Relaxed structures from a DFT study of Co on Bi's site in Bi2Se3 (R-3m)

They can include metastable forms and reference structures, such as a clean host or a free molecule. Learned potentials proposed many of the starting structures, and made any amorphous part.

A periodic cell (19 Bi, 1 Co and 30 Se atoms, net moment 4 μB), relaxed in DD-RSH-CAM with forces of up to 0.12 eV/Å left:
50
Lattice="-10.3616 3.5894 0 -4.1447 -4.7858 -9.76 -6.217 -5.9823 9.76" pbc="T T T"
Bi -12.433 -2.398 -7.82
Bi -8.288 -2.393 -7.804
Se -14.54 -3.601 -6.304
Se -10.355 -3.591 -6.302
Se -6.231 -3.593 -6.286
Se -12.407 0.03 -6.281
Se -14.5 -1.201 -3.477
Se -6.204 -1.199 -3.471
Se -16.585 -4.79 -3.441
Se -12.44 -4.811 -3.447
Se -8.269 -4.808 -3.449
Se -10.318 -1.222 -3.437
Bi -18.673 -5.988 -1.888
Bi -14.522 -5.968 -1.899
Bi -10.367 -5.997 -1.897
Bi -6.206 -5.976 -1.914
Bi -12.432 -2.409 -1.904
Bi -8.253 -2.404 -1.908
Bi -4.15 -2.392 -1.927
Bi -10.377 1.214 -1.907
Se -16.591 -7.199 0.002
Se -12.422 -7.193 0.003
Se -8.281 -7.187 0.006
Se -10.361 -3.578 -0.018
Se -8.315 0.024 -0.027
Se -4.18 0.01 0.001
Se -6.115 -3.649 0.075
Se -14.47 -3.47 0.074
Se -12.545 -0.064 0.06
Co -14.505 -1.198 1.691
Bi -12.45 -4.711 1.948
Bi -6.197 -1.265 1.929
Bi -2.132 -1.268 1.931
Bi -10.45 -1.228 1.929
Bi -10.366 -8.38 1.977
Bi -8.215 -4.787 1.963
Bi -16.553 -4.725 1.958
Se -6.042 -5.88 3.296
Se -4.176 -2.589 3.27
Se -12.613 -2.297 3.286
Se -10.342 -5.956 3.479
Se -14.482 -5.938 3.488
Se -8.308 -2.398 3.467
Se -8.32 -7.189 6.283
Se -14.555 -3.603 6.298
Se -10.372 -3.552 6.317
Se -6.229 -3.598 6.313
Bi -12.464 -4.764 7.865
Bi -8.293 -4.771 7.862
Se -6.226 -5.977 9.756

A periodic cell (19 Bi, 1 Co and 30 Se atoms, charge -2, net moment 2 μB), relaxed in DD-RSH-CAM with forces of up to 0.13 eV/Å left:
50
Lattice="-10.3616 3.5894 0 -4.1447 -4.7858 -9.76 -6.217 -5.9823 9.76" pbc="T T T"
Bi -12.441 -2.399 -7.843
Bi -8.293 -2.379 -7.837
Se -14.531 -3.603 -6.305
Se -10.348 -3.576 -6.312
Se -6.236 -3.58 -6.314
Se -12.433 0.02 -6.308
Se -16.58 -4.786 -3.452
Se -14.524 -1.208 -3.452
Se -12.448 -4.795 -3.449
Se -8.294 -4.787 -3.434
Se -10.338 -1.224 -3.417
Se -6.225 -1.224 -3.441
Bi -18.678 -5.996 -1.911
Bi -10.37 -5.984 -1.913
Bi -6.208 -5.978 -1.886
Bi -14.529 -5.942 -1.887
Bi -12.43 -2.39 -1.872
Bi -8.252 -2.403 -1.86
Bi -4.146 -2.404 -1.9
Bi -10.403 1.17 -1.862
Se -20.71 -7.168 -0.014
Se -16.597 -7.199 -0.018
Se -12.434 -7.201 -0.02
Se -8.306 -7.189 -0.009
Se -14.506 -3.56 -0.013
Se -10.375 -3.591 -0.026
Se -12.477 -0.034 0.017
Se -8.286 0.021 -0.026
Se -4.148 0.013 -0.004
Se -6.122 -3.638 0.051
Bi -10.369 -8.358 1.934
Bi -16.555 -4.686 1.944
Bi -12.438 -4.693 1.934
Bi -6.163 -1.278 1.939
Bi -2.149 -1.27 1.928
Co -14.529 -1.171 1.909
Bi -10.437 -1.237 1.93
Bi -8.192 -4.816 1.956
Se -6.078 -5.907 3.331
Se -4.141 -2.513 3.335
Se -12.578 -2.298 3.281
Se -10.349 -5.961 3.461
Se -14.501 -5.928 3.465
Se -8.265 -2.418 3.468
Se -8.298 -7.203 6.303
Se -14.534 -3.596 6.302
Se -10.372 -3.592 6.295
Se -6.225 -3.597 6.288
Bi -12.468 -4.762 7.847
Bi -8.318 -4.774 7.828

A periodic cell (19 Bi, 1 Co and 30 Se atoms, charge -2, net moment 2 μB), relaxed in DD-RSH-CAM:
50
Lattice="-10.3616 3.5894 0 -4.1447 -4.7858 -9.76 -6.217 -5.9823 9.76" pbc="T T T"
Bi -12.432 -2.391 -7.843
Bi -8.29 -2.4 -7.842
Se -14.524 -3.592 -6.33
Se -10.357 -3.598 -6.327
Se -6.229 -3.603 -6.33
Se -12.416 0.027 -6.327
Se -16.59 -4.787 -3.427
Se -12.452 -4.795 -3.423
Se -8.283 -4.791 -3.42
Se -14.511 -1.205 -3.438
Se -10.316 -1.231 -3.39
Se -6.208 -1.213 -3.423
Bi -18.683 -5.986 -1.898
Bi -10.369 -5.986 -1.909
Bi -6.213 -5.981 -1.891
Bi -14.53 -5.941 -1.872
Bi -12.434 -2.397 -1.878
Bi -8.254 -2.407 -1.866
Bi -4.143 -2.4 -1.901
Bi -10.399 1.179 -1.853
Se -10.368 -10.762 0.001
Se -16.595 -7.184 -0.005
Se -12.436 -7.188 -0.008
Se -8.302 -7.185 -0.002
Se -10.361 -3.593 -0.013
Se -14.5 -3.5 0.034
Se -8.291 0.008 -0.006
Se -4.153 0.008 0.001
Se -6.09 -3.66 0.08
Se -12.523 -0.063 0.053
Bi -10.363 -8.364 1.925
Bi -8.225 -4.795 1.921
Bi -16.549 -4.726 1.912
Bi -12.446 -4.733 1.904
Bi -6.186 -1.257 1.914
Bi -2.116 -1.253 1.903
Co -14.521 -1.175 1.88
Bi -10.421 -1.212 1.905
Se -6.046 -5.88 3.288
Se -4.149 -2.566 3.292
Se -12.606 -2.291 3.259
Se -14.498 -5.953 3.438
Se -10.353 -5.947 3.439
Se -8.298 -2.394 3.435
Se -8.292 -7.2 6.319
Se -14.555 -3.616 6.34
Se -10.378 -3.556 6.325
Se -6.234 -3.598 6.314
Bi -8.317 -4.771 7.839
Bi -12.459 -4.764 7.86

A periodic cell (19 Bi, 1 Co and 30 Se atoms, charge +4), relaxed in DD-RSH-CAM:
50
Lattice="-10.3616 3.5894 0 -4.1447 -4.7858 -9.76 -6.217 -5.9823 9.76" pbc="T T T"
Bi -8.292 -2.486 -7.798
Bi -12.37 -2.353 -7.683
Se -6.23 -3.647 -6.291
Se -12.427 0.108 -6.269
Se -14.499 -3.558 -6.215
Se -10.334 -3.606 -6.21
Se -16.633 -4.771 -3.469
Se -12.532 -4.795 -3.503
Se -8.324 -4.761 -3.507
Se -14.53 -1.211 -3.498
Se -10.331 -1.225 -3.458
Se -6.192 -1.175 -3.428
Bi -10.382 -6.003 -1.973
Bi -12.538 -2.374 -1.989
Bi -8.314 -2.396 -1.985
Bi -6.256 -5.967 -1.917
Bi -18.672 -5.939 -1.87
Bi -14.552 -5.924 -1.948
Bi -4.129 -2.397 -1.888
Bi -10.36 1.201 -1.93
Se -10.38 -10.741 0.012
Se -8.347 -7.171 -0.03
Se -12.475 -7.133 -0.001
Se -4.066 -0.027 0
Se -16.615 -7.119 0.105
Se -5.951 -3.694 0.142
Se -10.247 -3.624 0.135
Se -14.54 -3.289 0.073
Se -12.588 -0.16 0.156
Se -8.383 -0.032 0.19
Co -14.467 -1.103 1.487
Bi -10.386 -8.345 1.927
Bi -16.518 -4.792 1.891
Bi -12.586 -4.847 1.879
Bi -8.436 -4.698 1.876
Bi -6.134 -1.302 1.939
Bi -2.037 -1.277 1.916
Bi -10.23 -1.066 1.906
Se -4.07 -2.794 3.103
Se -13.339 -2.31 3.274
Se -15.664 -2.196 3.27
Se -14.551 -6.049 3.446
Se -10.434 -5.901 3.431
Se -8.236 -2.378 3.465
Se -8.204 -7.157 6.29
Se -6.174 -3.59 6.283
Se -10.439 -3.52 6.322
Se -14.5 -3.654 6.394
Bi -12.369 -4.788 7.845
Bi -8.238 -4.809 7.863

A periodic cell (19 Bi, 1 Co and 30 Se atoms, charge +4, net moment 2 μB), relaxed in DD-RSH-CAM with forces of up to 0.13 eV/Å left:
50
Lattice="-10.3616 3.5894 0 -4.1447 -4.7858 -9.76 -6.217 -5.9823 9.76" pbc="T T T"
Bi -8.299 -2.481 -7.79
Bi -12.397 -2.346 -7.691
Se -6.218 -3.588 -6.262
Se -12.455 0.1 -6.266
Se -14.472 -3.556 -6.207
Se -10.346 -3.599 -6.206
Se -16.6 -4.77 -3.499
Se -12.494 -4.781 -3.521
Se -8.324 -4.756 -3.521
Se -14.527 -1.197 -3.519
Se -10.367 -1.217 -3.455
Se -6.214 -1.178 -3.442
Bi -10.365 -6.006 -2.006
Bi -14.538 -5.905 -1.957
Bi -12.533 -2.358 -2.014
Bi -8.31 -2.413 -1.969
Bi -18.659 -5.968 -1.873
Bi -6.234 -5.986 -1.948
Bi -4.147 -2.385 -1.904
Bi -10.371 1.174 -1.905
Se -10.336 -10.741 0
Se -8.34 -7.173 -0.04
Se -12.471 -7.14 0.004
Se -6.106 -3.618 0.048
Se -14.564 -3.464 -0.016
Se -4.051 -0.028 0
Se -16.585 -7.111 0.095
Se -10.269 -3.633 0.12
Se -12.499 -0.072 0.075
Se -8.392 -0.024 0.17
Co -14.497 -0.994 1.48
Bi -8.448 -4.695 1.844
Bi -10.382 -8.354 1.912
Bi -12.582 -4.9 1.867
Bi -16.527 -4.832 1.869
Bi -10.221 -1.062 1.9
Bi -6.124 -1.269 1.981
Bi -2.067 -1.231 1.976
Se -4.073 -2.551 3.313
Se -10.435 -5.92 3.421
Se -13.381 -2.427 3.426
Se -15.67 -2.303 3.437
Se -14.557 -6.069 3.454
Se -8.246 -2.376 3.458
Se -8.223 -7.163 6.298
Se -10.383 -3.585 6.302
Se -6.165 -3.61 6.261
Se -14.473 -3.675 6.4
Bi -12.339 -4.797 7.816
Bi -8.224 -4.813 7.847

A periodic cell (19 Bi, 1 Co and 30 Se atoms, net moment 4 μB), relaxed in DD-RSH-CAM with forces of up to 0.16 eV/Å left:
50
Lattice="-10.3616 3.5894 0 -4.1447 -4.7858 -9.76 -6.217 -5.9823 9.76" pbc="T T T"
Bi -12.428 -2.391 -7.824
Bi -8.289 -2.386 -7.816
Se -14.531 -3.59 -6.297
Se -10.353 -3.583 -6.297
Se -6.237 -3.588 -6.295
Se -12.42 0.033 -6.291
Se -16.588 -4.79 -3.453
Se -12.449 -4.797 -3.454
Se -14.507 -1.205 -3.463
Se -6.193 -1.208 -3.452
Se -8.276 -4.805 -3.447
Se -10.328 -1.223 -3.434
Bi -18.667 -5.985 -1.911
Bi -14.52 -5.966 -1.902
Bi -10.372 -5.99 -1.917
Bi -6.21 -5.985 -1.905
Bi -12.435 -2.398 -1.899
Bi -8.261 -2.406 -1.903
Bi -4.141 -2.407 -1.907
Bi -10.373 1.193 -1.902
Se -16.595 -7.19 -0.009
Se -12.431 -7.187 -0.01
Se -8.297 -7.185 -0.003
Se -10.354 -3.579 -0.015
Se -8.303 0.016 -0.02
Se -4.173 0.007 -0.002
Se -6.135 -3.64 0.065
Se -14.486 -3.476 0.064
Se -12.54 -0.065 0.073
Co -14.484 -1.229 1.824
Bi -8.229 -4.79 1.944
Bi -16.553 -4.718 1.935
Bi -12.449 -4.725 1.94
Bi -6.197 -1.267 1.933
Bi -2.117 -1.261 1.928
Bi -10.426 -1.206 1.918
Bi -10.37 -8.369 1.963
Se -6.055 -5.88 3.302
Se -4.159 -2.584 3.283
Se -12.589 -2.293 3.299
Se -10.35 -5.951 3.472
Se -14.493 -5.932 3.484
Se -8.309 -2.403 3.462
Se -8.306 -7.198 6.303
Se -14.556 -3.606 6.295
Se -10.376 -3.56 6.312
Se -6.23 -3.603 6.299
Bi -12.456 -4.771 7.848
Bi -8.297 -4.779 7.849
Se -6.229 -5.977 9.753

A periodic cell (19 Bi, 1 Co and 30 Se atoms, charge +2, net moment 2 μB), relaxed in DD-RSH-CAM with forces of up to 0.15 eV/Å left:
50
Lattice="-10.3616 3.5894 0 -4.1447 -4.7858 -9.76 -6.217 -5.9823 9.76" pbc="T T T"
Bi -12.437 -2.422 -7.798
Bi -8.294 -2.401 -7.797
Se -14.533 -3.611 -6.264
Se -10.359 -3.61 -6.261
Se -6.232 -3.606 -6.276
Se -12.43 0.036 -6.282
Se -16.569 -4.808 -3.469
Se -12.451 -4.809 -3.482
Se -8.284 -4.79 -3.469
Se -14.514 -1.187 -3.488
Se -6.21 -1.197 -3.465
Se -10.328 -1.215 -3.441
Bi -18.661 -5.977 -1.886
Bi -14.512 -5.958 -1.915
Bi -10.365 -5.993 -1.921
Bi -6.214 -5.972 -1.932
Bi -12.437 -2.394 -1.924
Bi -8.27 -2.389 -1.923
Bi -4.145 -2.382 -1.927
Bi -10.36 1.213 -1.899
Se -10.354 -10.754 0.02
Se -16.581 -7.18 0.023
Se -12.439 -7.19 0
Se -8.307 -7.179 -0.009
Se -10.388 -3.593 -0.023
Se -8.279 0.026 -0.002
Se -4.136 0.019 0.025
Se -6.106 -3.683 0.071
Se -14.508 -3.485 0.054
Se -12.578 -0.107 0.098
Co -14.508 -1.192 1.643
Bi -8.219 -4.776 1.94
Bi -16.554 -4.712 1.931
Bi -12.466 -4.709 1.936
Bi -10.449 -1.23 1.938
Bi -10.373 -8.356 1.973
Bi -6.189 -1.282 1.973
Bi -2.122 -1.293 1.966
Se -5.981 -5.823 3.218
Se -4.151 -2.614 3.29
Se -12.646 -2.27 3.259
Se -14.527 -5.935 3.476
Se -10.368 -5.934 3.479
Se -8.287 -2.405 3.488
Se -8.298 -7.189 6.302
Se -14.542 -3.615 6.327
Se -10.358 -3.557 6.326
Se -6.203 -3.614 6.297
Bi -12.456 -4.787 7.888
Bi -8.29 -4.77 7.87

A periodic cell (19 Bi, 1 Co and 30 Se atoms, charge +2, net moment 4 μB), relaxed in DD-RSH-CAM with forces of up to 0.10 eV/Å left:
50
Lattice="-10.3616 3.5894 0 -4.1447 -4.7858 -9.76 -6.217 -5.9823 9.76" pbc="T T T"
Bi -12.444 -2.417 -7.8
Bi -8.296 -2.401 -7.801
Se -14.537 -3.617 -6.272
Se -10.353 -3.603 -6.264
Se -6.237 -3.607 -6.277
Se -12.447 0.027 -6.276
Se -16.56 -4.802 -3.468
Se -12.442 -4.801 -3.485
Se -8.279 -4.79 -3.476
Se -14.519 -1.185 -3.494
Se -6.2 -1.201 -3.47
Se -10.331 -1.214 -3.443
Bi -18.657 -5.979 -1.892
Bi -14.504 -5.954 -1.913
Bi -10.361 -5.989 -1.934
Bi -6.207 -5.967 -1.932
Bi -12.432 -2.385 -1.919
Bi -8.256 -2.384 -1.93
Bi -4.141 -2.386 -1.93
Bi -10.364 1.211 -1.902
Se -20.7 -7.158 0.017
Se -16.573 -7.187 0.013
Se -12.436 -7.197 -0.011
Se -8.315 -7.179 -0.012
Se -10.394 -3.594 -0.035
Se -8.277 0.03 -0.014
Se -4.135 0.027 0.014
Se -6.121 -3.671 0.07
Se -14.517 -3.494 0.056
Se -12.562 -0.094 0.081
Co -14.506 -1.198 1.722
Bi -8.219 -4.783 1.946
Bi -16.57 -4.713 1.941
Bi -12.461 -4.72 1.937
Bi -10.446 -1.238 1.932
Bi -10.377 -8.362 1.972
Bi -6.196 -1.268 1.963
Bi -2.125 -1.285 1.955
Se -6.057 -5.872 3.283
Se -4.159 -2.574 3.318
Se -12.597 -2.308 3.296
Se -14.531 -5.935 3.482
Se -10.374 -5.935 3.477
Se -8.281 -2.404 3.481
Se -8.302 -7.199 6.296
Se -14.543 -3.609 6.319
Se -10.347 -3.552 6.32
Se -6.193 -3.611 6.29
Bi -12.456 -4.781 7.878
Bi -8.291 -4.768 7.854

A periodic cell (19 Bi, 1 Co and 30 Se atoms, charge +1, net moment 3 μB), relaxed in DD-RSH-CAM:
50
Lattice="-10.3616 3.5894 0 -4.1447 -4.7858 -9.76 -6.217 -5.9823 9.76" pbc="T T T"
Bi -12.437 -2.404 -7.817
Bi -8.296 -2.389 -7.809
Se -14.533 -3.604 -6.278
Se -10.357 -3.593 -6.278
Se -6.249 -3.592 -6.282
Se -12.444 0.031 -6.296
Se -16.577 -4.798 -3.459
Se -12.453 -4.789 -3.473
Se -8.287 -4.799 -3.464
Se -14.525 -1.199 -3.483
Se -6.2 -1.213 -3.455
Se -10.349 -1.218 -3.437
Bi -18.663 -5.987 -1.901
Bi -14.51 -5.963 -1.914
Bi -10.372 -5.981 -1.93
Bi -6.214 -5.974 -1.92
Bi -12.437 -2.386 -1.917
Bi -8.255 -2.404 -1.905
Bi -4.145 -2.4 -1.918
Bi -10.369 1.19 -1.91
Se -10.357 -10.76 0.012
Se -16.594 -7.186 0.002
Se -12.444 -7.196 -0.016
Se -8.313 -7.186 -0.013
Se -10.382 -3.583 -0.03
Se -6.146 -3.641 0.05
Se -8.268 0.023 -0.016
Se -4.146 0.018 0.01
Se -14.52 -3.477 0.059
Se -12.557 -0.087 0.109
Co -14.476 -1.21 1.743
Bi -8.223 -4.786 1.942
Bi -16.556 -4.7 1.936
Bi -12.449 -4.71 1.937
Bi -10.427 -1.235 1.942
Bi -10.383 -8.368 1.963
Bi -6.19 -1.271 1.953
Bi -2.12 -1.277 1.951
Se -6.042 -5.857 3.277
Se -4.152 -2.587 3.303
Se -12.565 -2.303 3.325
Se -14.514 -5.932 3.474
Se -10.363 -5.94 3.465
Se -8.282 -2.404 3.49
Se -8.294 -7.204 6.303
Se -14.54 -3.62 6.314
Se -10.346 -3.558 6.311
Se -6.211 -3.599 6.287
Bi -8.289 -4.77 7.849
Bi -12.448 -4.786 7.873

A periodic cell (19 Bi, 1 Co and 30 Se atoms, charge +1, net moment 5 μB), relaxed in DD-RSH-CAM with forces of up to 0.10 eV/Å left:
50
Lattice="-10.3616 3.5894 0 -4.1447 -4.7858 -9.76 -6.217 -5.9823 9.76" pbc="T T T"
Se -4.148 -4.782 -9.755
Bi -12.435 -2.406 -7.817
Bi -8.296 -2.403 -7.818
Se -14.546 -3.605 -6.292
Se -10.356 -3.596 -6.284
Se -6.24 -3.6 -6.289
Se -12.431 0.022 -6.287
Se -16.584 -4.793 -3.457
Se -12.444 -4.797 -3.46
Se -8.281 -4.79 -3.456
Se -14.519 -1.196 -3.466
Se -6.201 -1.209 -3.459
Se -10.333 -1.217 -3.437
Bi -18.66 -5.966 -1.907
Bi -14.512 -5.953 -1.901
Bi -10.362 -5.982 -1.924
Bi -6.219 -5.973 -1.917
Bi -12.431 -2.392 -1.909
Bi -8.262 -2.389 -1.905
Bi -4.142 -2.388 -1.919
Bi -10.381 1.2 -1.898
Se -16.596 -7.194 -0.002
Se -12.44 -7.198 -0.017
Se -8.305 -7.181 0.001
Se -10.373 -3.585 -0.025
Se -8.283 0.023 -0.021
Se -4.153 0.017 0.002
Se -6.119 -3.653 0.069
Se -14.499 -3.485 0.062
Se -12.53 -0.067 0.064
Co -14.492 -1.19 1.796
Bi -16.559 -4.718 1.941
Bi -12.448 -4.727 1.932
Bi -6.2 -1.265 1.938
Bi -2.123 -1.265 1.934
Bi -10.432 -1.234 1.925
Bi -10.37 -8.371 1.965
Bi -8.225 -4.804 1.954
Se -6.055 -5.885 3.301
Se -4.165 -2.588 3.295
Se -12.59 -2.307 3.294
Se -10.358 -5.951 3.481
Se -14.503 -5.941 3.47
Se -8.287 -2.405 3.478
Se -8.298 -7.202 6.293
Se -14.538 -3.595 6.314
Se -10.357 -3.553 6.312
Se -6.222 -3.599 6.294
Bi -8.3 -4.775 7.847
Bi -12.451 -4.774 7.858

A periodic cell (19 Bi, 1 Co and 30 Se atoms, charge +3, net moment 3 μB), relaxed in DD-RSH-CAM with forces of up to 0.13 eV/Å left:
50
Lattice="-10.3616 3.5894 0 -4.1447 -4.7858 -9.76 -6.217 -5.9823 9.76" pbc="T T T"
Bi -8.295 -2.47 -7.8
Bi -12.416 -2.321 -7.741
Se -6.193 -3.553 -6.26
Se -12.414 0.097 -6.29
Se -10.363 -3.577 -6.237
Se -14.484 -3.529 -6.227
Se -16.604 -4.783 -3.495
Se -12.452 -4.783 -3.501
Se -8.293 -4.764 -3.487
Se -14.478 -1.214 -3.484
Se -10.332 -1.233 -3.425
Se -6.22 -1.236 -3.447
Bi -10.357 -6.013 -1.986
Bi -14.529 -5.917 -1.964
Bi -12.491 -2.384 -1.987
Bi -18.674 -5.97 -1.895
Bi -6.227 -6.007 -1.938
Bi -8.297 -2.428 -1.948
Bi -4.141 -2.41 -1.877
Bi -10.372 1.197 -1.878
Se -14.527 -3.67 -0.116
Se -10.353 -10.744 -0.01
Se -12.451 -7.151 0.002
Se -8.302 -7.184 -0.034
Se -4.105 -0.028 -0.012
Se -16.586 -7.143 0.056
Se -10.253 -3.652 0.134
Se -6.073 -3.662 0.097
Se -12.546 -0.072 0.109
Se -8.419 -0.033 0.177
Co -14.483 -0.719 1.66
Bi -16.521 -4.854 1.806
Bi -12.565 -4.914 1.834
Bi -10.354 -8.341 1.927
Bi -8.422 -4.68 1.863
Bi -10.262 -1.035 1.91
Bi -6.148 -1.213 1.993
Bi -2.077 -1.172 1.991
Se -13.382 -2.388 3.339
Se -14.545 -6.059 3.43
Se -10.419 -5.927 3.424
Se -4.105 -2.394 3.426
Se -15.672 -2.305 3.37
Se -8.283 -2.359 3.464
Se -10.413 -3.701 6.243
Se -8.242 -7.192 6.301
Se -6.211 -3.618 6.264
Se -14.521 -3.681 6.393
Bi -12.349 -4.832 7.784
Bi -8.277 -4.828 7.803

A periodic cell (20 Bi and 30 Se atoms), relaxed in HSE06:
50
Lattice="-10.3616 3.5894 0 -4.1447 -4.7858 -9.76 -6.217 -5.9823 9.76" pbc="T T T"
Se -4.159 -4.784 -9.733
Bi -12.424 -2.398 -7.842
Bi -8.282 -2.391 -7.833
Se -14.491 -3.579 -6.3
Se -10.355 -3.58 -6.304
Se -6.201 -3.576 -6.303
Se -12.43 0.009 -6.303
Se -16.591 -4.784 -3.432
Se -12.451 -4.79 -3.441
Se -8.299 -4.784 -3.436
Se -14.516 -1.202 -3.431
Se -10.379 -1.206 -3.44
Se -6.227 -1.198 -3.439
Bi -18.654 -5.975 -1.914
Bi -14.51 -5.969 -1.896
Bi -10.382 -5.976 -1.911
Bi -6.232 -5.967 -1.902
Bi -12.452 -2.386 -1.913
Bi -8.298 -2.385 -1.903
Bi -4.163 -2.384 -1.896
Bi -10.373 1.192 -1.904
Se -16.58 -7.169 0.03
Se -12.438 -7.168 0.015
Se -8.292 -7.175 0.007
Se -14.508 -3.587 0.004
Se -10.363 -3.591 0.013
Se -6.22 -3.58 0.004
Se -12.439 0.006 0.001
Se -8.295 0 0.03
Se -4.144 -0.003 0.005
Bi -10.356 -8.379 1.924
Bi -16.581 -4.787 1.924
Bi -12.439 -4.777 1.921
Bi -8.299 -4.778 1.921
Bi -14.508 -1.195 1.948
Bi -10.349 -1.185 1.914
Bi -6.208 -1.203 1.925
Bi -2.053 -1.191 1.918
Se -14.505 -5.983 3.458
Se -10.362 -5.966 3.451
Se -6.211 -5.966 3.45
Se -12.444 -2.375 3.453
Se -8.286 -2.373 3.459
Se -4.142 -2.391 3.455
Se -8.306 -7.186 6.329
Se -14.512 -3.591 6.313
Se -10.372 -3.6 6.325
Se -6.222 -3.593 6.324
Bi -12.446 -4.775 7.833
Bi -8.293 -4.782 7.853

A periodic cell (19 Bi, 1 Co and 30 Se atoms, charge -1, net moment 3 μB), relaxed in HSE06:
50
Lattice="-10.3616 3.5894 0 -4.1447 -4.7858 -9.76 -6.217 -5.9823 9.76" pbc="T T T"
Bi -12.422 -2.39 -7.862
Bi -8.275 -2.39 -7.861
Se -10.335 -3.593 -6.353
Se -12.412 0.026 -6.351
Se -14.509 -3.593 -6.346
Se -6.228 -3.595 -6.346
Se -12.442 -4.788 -3.456
Se -14.496 -1.207 -3.467
Se -6.204 -1.212 -3.451
Se -16.573 -4.783 -3.449
Se -8.275 -4.797 -3.444
Se -10.325 -1.226 -3.41
Bi -18.664 -5.986 -1.924
Bi -10.361 -5.978 -1.936
Bi -6.189 -5.978 -1.913
Bi -14.51 -5.94 -1.898
Bi -12.425 -2.398 -1.903
Bi -8.234 -2.412 -1.884
Bi -4.134 -2.402 -1.933
Bi -10.37 1.185 -1.895
Se -16.583 -7.186 -0.039
Se -12.424 -7.19 -0.04
Se -8.288 -7.191 -0.031
Se -10.35 -3.586 -0.035
Se -6.096 -3.645 0.045
Se -14.495 -3.482 0.034
Se -8.277 0.006 -0.038
Se -4.139 0.012 -0.034
Se -12.548 -0.081 0.065
Co -14.463 -1.186 1.799
Bi -10.358 -8.372 1.913
Bi -8.19 -4.788 1.902
Bi -16.518 -4.712 1.891
Bi -12.427 -4.732 1.898
Bi -6.174 -1.268 1.89
Bi -2.099 -1.263 1.885
Bi -10.404 -1.222 1.891
Se -5.996 -5.868 3.227
Se -4.126 -2.596 3.223
Se -12.593 -2.292 3.223
Se -10.33 -5.956 3.414
Se -14.481 -5.95 3.425
Se -8.266 -2.403 3.423
Se -8.28 -7.199 6.303
Se -14.553 -3.623 6.313
Se -6.213 -3.586 6.289
Se -10.367 -3.55 6.311
Bi -12.446 -4.776 7.841
Bi -8.293 -4.763 7.819
Se -16.562 -2.384 9.728

A periodic cell (19 Bi, 1 Co and 30 Se atoms, net moment 2 μB), relaxed in DD-RSH-CAM:
50
Lattice="-10.3616 3.5894 0 -4.1447 -4.7858 -9.76 -6.217 -5.9823 9.76" pbc="T T T"
Bi -12.427 -2.412 -7.807
Bi -8.289 -2.398 -7.804
Se -14.511 -3.607 -6.287
Se -10.336 -3.603 -6.283
Se -6.232 -3.612 -6.287
Se -12.446 0.013 -6.284
Se -12.443 -4.794 -3.455
Se -8.278 -4.797 -3.463
Se -14.523 -1.194 -3.481
Se -6.231 -1.193 -3.455
Se -16.554 -4.799 -3.444
Se -10.378 -1.208 -3.443
Bi -18.671 -5.999 -1.889
Bi -14.508 -5.963 -1.891
Bi -10.363 -5.981 -1.918
Bi -6.213 -5.979 -1.924
Bi -12.433 -2.382 -1.919
Bi -8.256 -2.402 -1.894
Bi -4.151 -2.382 -1.933
Bi -10.391 1.185 -1.907
Se -20.695 -7.154 0.009
Se -16.569 -7.179 0.014
Se -12.419 -7.186 -0.006
Se -8.301 -7.189 -0.008
Se -10.393 -3.588 -0.028
Se -6.187 -3.629 0.023
Se -8.289 0.016 -0.028
Se -4.141 0.023 0.003
Se -14.536 -3.447 0.091
Se -12.578 -0.086 0.074
Co -14.463 -1.239 1.753
Bi -8.229 -4.788 1.925
Bi -16.55 -4.707 1.94
Bi -12.444 -4.712 1.943
Bi -6.172 -1.278 1.927
Bi -2.116 -1.297 1.932
Bi -10.412 -1.233 1.928
Bi -10.379 -8.38 1.963
Se -6.054 -5.858 3.276
Se -4.14 -2.6 3.283
Se -12.57 -2.293 3.306
Se -14.51 -5.939 3.479
Se -10.367 -5.942 3.466
Se -8.278 -2.401 3.46
Se -8.315 -7.186 6.299
Se -14.567 -3.626 6.322
Se -6.2 -3.6 6.309
Se -10.36 -3.535 6.335
Bi -12.466 -4.775 7.879
Bi -8.292 -4.761 7.859

A periodic cell (19 Bi, 1 Co and 30 Se atoms, charge -1, net moment 3 μB), relaxed in DD-RSH-CAM:
50
Lattice="-10.3616 3.5894 0 -4.1447 -4.7858 -9.76 -6.217 -5.9823 9.76" pbc="T T T"
Bi -12.424 -2.391 -7.855
Bi -8.274 -2.392 -7.856
Se -14.51 -3.594 -6.328
Se -10.335 -3.591 -6.333
Se -6.227 -3.596 -6.329
Se -12.417 0.021 -6.326
Se -16.572 -4.786 -3.47
Se -12.44 -4.789 -3.475
Se -8.275 -4.795 -3.463
Se -14.495 -1.208 -3.483
Se -6.203 -1.211 -3.467
Se -10.333 -1.219 -3.44
Bi -18.665 -5.986 -1.935
Bi -14.511 -5.961 -1.918
Bi -10.359 -5.981 -1.943
Bi -6.194 -5.981 -1.925
Bi -12.419 -2.394 -1.912
Bi -8.252 -2.401 -1.904
Bi -4.126 -2.397 -1.941
Bi -10.36 1.193 -1.909
Se -16.582 -7.185 -0.038
Se -12.423 -7.192 -0.038
Se -8.288 -7.19 -0.029
Se -10.35 -3.587 -0.037
Se -6.109 -3.642 0.037
Se -14.497 -3.496 0.024
Se -8.277 0.006 -0.035
Se -4.139 0.011 -0.033
Se -12.536 -0.073 0.055
Co -14.455 -1.181 1.82
Bi -10.358 -8.371 1.922
Bi -8.2 -4.791 1.912
Bi -16.527 -4.72 1.902
Bi -12.425 -4.732 1.908
Bi -6.17 -1.265 1.904
Bi -2.1 -1.262 1.889
Bi -10.405 -1.223 1.899
Se -6.016 -5.881 3.247
Se -4.121 -2.566 3.27
Se -12.566 -2.307 3.268
Se -14.482 -5.953 3.443
Se -10.335 -5.955 3.439
Se -8.269 -2.401 3.441
Se -8.277 -7.195 6.281
Se -14.537 -3.612 6.281
Se -10.368 -3.565 6.286
Se -6.214 -3.587 6.268
Bi -12.447 -4.775 7.833
Bi -8.292 -4.763 7.812
Se -16.563 -2.38 9.733
